Computed values

Calculations on MgSiO3 (P21/c) with DD-PBE0 yield a calculated Eg of 8.53 eV. In experiments on MgSiO3 (enstatite, Pbca), the band gap is 8.8 eV (300 K, normal-incidence specular reflectance).
With PBEsol, we obtain for cubic Laves phase TaCo2 an average volume per atom of 12.2 Å3/atom. As measured, it has a volume of 12.59 Å³/atom (diffraction).
Calculations on LiS8 (Cm) (3 GPa) with r²SCAN yield a unit cell dimension a of 10.03 Å, a cell length b of 7.380 Å, a c-axis length of 6.054 Å, a crystallographic density Dx of 2.455 g cm⁻³, an average nearest-neighbour interatomic distance of 1.950 Å and a shortest S–neighbor distance in the first coordination shell of 1.875 Å.
Calculations on SbF3 (P63/mmc) with AM05 (remark: doubtful) yield a directionally averaged hole effective mass (harmonic mean) of 1.835 m_e.